When Al4SbAs3 (space group Pm-3m) is calculated with HSE06 hybrid DFT (remark: doubtful: the cell and its end members may not have kept one structure), the E_mix (ref. AlAs and AlSb, both Fm-3m) is 56.09 meV/atom.

When BePbSb2 (beryllium lead antimonide) (space group I-42d) is calculated with DFT (PBEsol), the K_0 is 47 GPa.

When intermetallic Au2Al (space group Fm-3m) is calculated with HSE06 hybrid DFT, the theoretical band gap is 0.00 eV. In experiments on Au2Al (phase not stated), the band gap is 0 eV (metallic, no gap).

When Sn2PbGe3Te6 (space group P1) is calculated with DFT (PBEsol) (remark: doubtful: the gap is so narrow that the bands may be inverted), the conduction-band effective mass is 0.14 mₑ.

When GdCuMnGe2 (gadolinium copper manganese germanide) (space group I-4m2) ((100) biaxial strain, ε = -3.6%) is calculated with HISS, the mean density of states in a window of roughly ±0.2 eV centred on E_F is 0.267 states/eV per atom, the spin polarisation of the electronic states near the Fermi level is -49.11 %, the highest spin moment of any atom is 7.148 μ_B, the strain energy per atom is 31.53 meV/atom and the avg. in-plane stress (+ = tension) is -8.253 GPa.

When wurtzite cadmium telluride is calculated with PET-OMat-S (machine-learned potential), the volume is 36.4 Å^3/atom. Measurements on CdTe (F-43m) find a volume of 34.01 Å³/atom (diffraction).

When InGaSb2 (indium gallium antimonide) (space group P3m1) is calculated with PET-OMAD-S (machine-learned potential), the Hill shear modulus is 20.93 GPa, the Hill Young's modulus E_H is 54.16 GPa, the elastic modulus C11 is 70.89 GPa, the elastic modulus C12 is 31.72 GPa, the elastic modulus C13 is 24.80 GPa and the elastic modulus C33 is 89.85 GPa.

When Ga4PN2Sb (space group Pm) is calculated with DFT (PBEsol) (remark: doubtful: it relaxed to a cell whose proportions differ from the given one's by over 8%), the volume is 16.3 Å^3/atom.

When Ca2ZnNiRu (space group Cm) is calculated with HSE06 hybrid DFT, the mean density of states in a window of roughly ±0.4 eV centred on E_F is 0.325 states/eV per atom, the spin polarisation of the electronic states near the Fermi level is 4.77 %, the highest spin moment of any atom is 0.876 μ_B and the E_mix (ref. Ca2ZnNi2 and Ca2ZnRu2, both Immm) is 23.06 meV/atom.

When NaCP (space group Cc) is calculated with DFT-LDA (remark: doubtful), the hole effective mass (harmonic mean over directions) is 1.478 mₑ.

When monoclinic Cu2SiS3 (space group Cc) (uniaxial strain ∥ [001]: +2.4%) is calculated with DFT (PBEsol) (remark: doubtful), the total (electronic + ionic) dielectric constant is 11.6.

We ran DFT (PBEsol) on LaScCu2 (space group P4/mmm) (on the lattice of LaScZn2) and found that its ρ_0λ within the basal plane is 9.587 10⁻¹⁶ Ω m² and its ρ × λ parallel to the c axis is 14.36 10⁻¹⁶ Ω m².

When K3ZnF6 (potassium zinc fluoride) (space group P-1) ((001) biaxial strain, ε = -3%) is calculated with r2SCAN meta-GGA, the strain energy per atom is 2.823 meV/atom and the avg. in-plane stress (+ = tension) is -1.018 GPa.

We ran MS-PBEl on YPt3P (yttrium platinum phosphide) (space group P4mm) ((001) biaxial strain, ε_∥ = -3%, ε_⊥ = 0) and found that its mean density of states in a window of roughly ±0.2 eV centred on E_F is 0.362 states/eV per atom, its strain energy per atom is 43.23 meV/atom and its avg. in-plane stress (+ = tension) is -14.60 GPa.

When intermetallic MgMnPt2 (space group Cmmm) is calculated with r2SCAN meta-GGA, the mean density of states in a window of roughly ±0.4 eV centred on E_F is 0.261 states/eV per atom, the spin polarisation of the electronic states near the Fermi level is -9.28 %, the frequency of the highest optical mode at Γ in the computed cell is 310.0 cm⁻¹ and the highest spin moment of any atom is 4.165 μ_B.

When CsLuSTe (space group R3m) is calculated with r2SCAN meta-GGA, the hole effective mass (harmonic mean over directions) is 0.400 mₑ.

We ran r2SCAN meta-GGA on Y2Ni2Te (yttrium nickel telluride) (space group P-6m2) ((0001) biaxial strain, ε = +2%) and found that its lowest zone-centre optic mode frequency (negative when imaginary) is 78.22 cm⁻¹.

We ran r2SCAN meta-GGA on HfCoZn (space group Cmcm) (+0.75% uniaxial strain along [100]) and found that its distance from zinc to the furthest atom in its first coordination sphere is 2.516 Å and its mean ε_trans is -0.264 %.

We ran r2SCAN meta-GGA on RbK3Na4S4 (rubidium potassium sodium sulfide) (space group I4mm) and found that its lowest zone-centre optic mode frequency (negative when imaginary) is 71.69 cm⁻¹, its average electronic part of the relative permittivity is 3.259, its direction-averaged n(0) is 1.805 and its extraordinary minus ordinary refractive index is 0.007.

We ran PET-OMAD-S (machine-learned potential) on intermetallic CaMg2Bi2 (space group P-3m1) ((0001) biaxial strain, ε = +0.75%) and found that its strain energy per atom is 0.824 meV/atom and its avg. in-plane stress (+ = tension) is 0.582 GPa.

We ran MACE-MPA-0 (machine-learned potential) on CdSn4S5 (cadmium tin sulfide) (space group R-3m) and found that its lowest zone-centre optic mode frequency (negative when imaginary) is 33.33 cm⁻¹.

When CaIr2Ge2 (calcium iridium germanide) (space group I4/mmm) is calculated with HSE06 hybrid DFT (remark: without LO-TO splitting), the ω_max(Γ) is 284 cm⁻¹.

When Fr2NbOF5 (space group I4mm) is calculated with DFT (PBEsol) (remark: without LO-TO splitting), the ω_max(Γ) is 870 cm⁻¹.

We ran MACE-MPA-0 (machine-learned potential) on Pd4GeSi (space group P4/mmm) and found that its lowest zone-centre optic mode frequency (negative when imaginary) is 97.32 cm⁻¹.